Calculated properties

## CoNiSi (F-43m)
DFT-PBEsol results
net magnetization: 0.43 μB per atom

## Nb13Mn8Al9 (R3m)
DFT-PBE results
net magnetization: 0.00 μB per atom

## Zr2VC (P63/mmc), on the lattice of Zr2AlC
DFT-PBEsol results
net magnetization: 0.32 μB per atom

## TaNbCo6Al4 (Pmm2)
DFT-PBE results
net magnetization: 0.33 μB per atom

## Mn2ZrTiO6 (R3), uniaxially strained by +1.5% along [1-100]
DFT-PBEsol results
net magnetization: 0.00 μB per atom

## MoVS4 (P-6m2)
TPSS results
net magnetization: 0.14 μB per atom

## ScVZn2 (P4/mmm), ↑↓↑↓ spin stacking of (110) planes
DFT (LDA) results
net magnetization: 0.00 μB per atom

## VMoO5 (vanadyl molybdate) (P4/n), under biaxial strain of +1.2% in the (001) plane
DFT (LDA) results
net magnetization: 0.00 μB per atom

## inverse Heusler Fe2NiSi
revPBE results
net magnetization: 1.20 μB per atom
observed: saturation moment per atom = 1.025 μB (inverse Heusler, Hg2CuTi type, SQUID magnetometry)

## Pd2Fe3 (I4/mmm)
DFT (r2SCAN) results
net magnetization: 1.85 μB per atom

## Sr2RuSnO6 (I4/m)
HSE03 results
remark: not the ground state
net magnetization: 0.20 μB per atom

## SrPbV2O6 (Amm2)
PBE+U results
net magnetization: 0.00 μB per atom

## MnFe2Ni9 (P4/mmm), +1.5% biaxial strain in the (110) plane
DFT-PBE results
net magnetization: 1.19 μB per atom

## Fe5Co3Pt2 (P4/mmm)
WC results
net magnetization: 1.92 μB per atom

## Fe5Mo3 (Im-3m)
DFT-PBE results
net magnetization: 1.19 μB per atom

## WHfV2O8 (Cmmm), spins alternating (001) planes
DFT (LDA) results
net magnetization: 0.00 μB per atom